First-principles data

Calculations on silver(I) bromide (Cmcm) with r²SCAN+rVV10 yield a m*_DOS,e of 0.22 m0, a smallest principal value of the conduction-band effective mass tensor of 0.21 m0, an electron effective mass in the heaviest direction of 0.24 m0, a splitting between the lowest and next conduction bands at the conduction band minimum of 2.04 eV, a hole density-of-states effective mass of 3.71 m0 and a hole effective mass in the lightest direction of 0.47 m0. Measurements on AgBr (Fm-3m) find an electron mass of 0.29 m_e and a hole mass of 0.79 m_e (single crystal, polaron mass; one of two values from band anisotropy, cyclotron resonance). Calculations on AgBiI4 (P2/m) with r²SCAN+D4 yield a minimum energy spacing between the highest and second-highest valence bands near the band edge of 0.41 eV, a hole effective mass in the lightest direction of 0.66 m0, a largest principal effective mass of holes of 13.02 m0, a splitting between the top two valence bands at the VBM of 0.46 eV and a mean in-plane effective mass of electrons m_e* of 0.35 m0. With HSE06 hybrid DFT, we obtain for rock-salt KCl (Fm-3m) an atomic volume of 31.9 Å³ per atom. Measurements on KCl (Fm-3m) find a volume of 30.94 Å³/atom (diffraction). With r²SCAN+rVV10, we obtain for Rb2GeIBr3 (Cm) a total magnetic moment per atom of 0.00 μB per atom. With r2SCAN meta-GGA, we obtain for 2H-tungsten diselenide a static relative permittivity of 11.1. As measured, it has a static permittivity of 16 (in the basal plane). With phonons alone in PBEsol, at 300 K, we obtain for Li2NiAl3 (P-3m1) a 300 K mean free path of conduction electrons of 18.2 nm. With a learned potential, harmonic, on a structure that the potential relaxed and DFT didn't, we obtain for Na2Hg (P6_222) a frequency of the softest zone-centre optic mode with a machine-learning interatomic potential (negative when imaginary) of -20 cm-1, a maximum phonon frequency at Γ from a machine-learned interatomic potential (no NAC) of 181 cm-1, a MLIP-predicted frequency of the softest cell-doubling mode (negative for an unstable mode) of -14 cm-1, a frequency of the most unstable phonon mode with a machine-learned interatomic potential (negative, or 0 if all modes are stable) of -20 cm-1 and a maximum phonon frequency (machine-learning potential) of 195 cm-1. With r²SCAN+rVV10, we obtain for ScI2Cl (C2/m) an atomic volume of 35.5 Å³ per atom. With r2SCAN meta-GGA, we obtain for BaPb2P2 (R-3m) (species: O2) an energy released on O2 uptake of 7.97 eV per molecule and a first-step gravimetric O2 capacity of 4.6 %. With r2SCAN meta-GGA, we obtain for LaPd2Sb2 (P4/nmm) an atomic volume of 23.0 Å³ per atom. Calculations on Cs2Rb2MoO5 (C2) with an optimally tuned hybrid (PBE-based, with a spin-orbit correction) yield a calculated optimally tuned hybrid-functional separation between the lowest direct gap and the fundamental gap of 0.00 eV. With r2SCAN meta-GGA, we obtain for Sr3Cu3Zn (R3m) an atomic volume of 28.0 Å³ per atom. With DFT (PBEsol), we obtain for NaGeBr3 (R3c) a calculated min. direct gap of 1.78 eV. Calculations on iron tetraphosphide (P2_1/c) with DFT (PBE) yield a smallest principal value of the conduction-band effective mass tensor of 0.52 m0, an electron effective mass in the heaviest direction of 4.72 m0, a m*_DOS,e of 1.96 m0, a splitting between the lowest and next conduction bands at the conduction band minimum of 0.76 eV, a smallest vertical gap to the next band up among states near the conduction band edge of 0.27 eV and a hole effective mass in the lightest direction of 0.63 m0. With r2SCAN meta-GGA, we obtain for scandium metaphosphate (R3) a calculated min. direct gap of 6.27 eV. Calculations on PtCu4Al2 (C2/m) with r²SCAN, for the best-conducting or the mean polarisation yield a lowest plasmon energy ħω_p (highest-conductivity or averaged polarization) of 18.06 eV. With HSE06 hybrid DFT, we obtain for FrLaO2 (R-3m) a ΔH_f of -2.53 eV atom⁻¹. With r²SCAN+rVV10, we obtain for mercury oxide (I4/mmm) a ΔH_f of -0.32 eV atom⁻¹. Experimentally, HgO (red, orthorhombic, Pnma) has a formation enthalpy of -90.7 kJ/mol, or -0.47 eV/atom (298 K). With r2SCAN meta-GGA, we obtain for SrIn2P2 (P6_3/mmc) a ΔH_f of -0.79 eV atom⁻¹. With r2SCAN meta-GGA, we obtain for Ni3GaAl2 (P6/mmm) an atomic volume of 13.8 Å³ per atom. With r²SCAN+rVV10, we obtain for EuSn3I8 (R-3m) an atomic volume of 41.4 Å³ per atom. With Boltzmann equation in r²SCAN, we obtain for zinc thiogallate (P-42m) a lattice thermal conductivity (κ_xx + κ_yy + κ_zz)/3 at 300 K (r2SCAN, BTE) of 15.90 W/m·K. With r2SCAN meta-GGA, we obtain for SrLaRh4 (F-43m) a ΔH_f of -0.51 eV atom⁻¹. With r2SCAN meta-GGA, we obtain for AcBiO2Se (Cm) (without spin polarization) a ΔH_f of -2.20 eV atom⁻¹.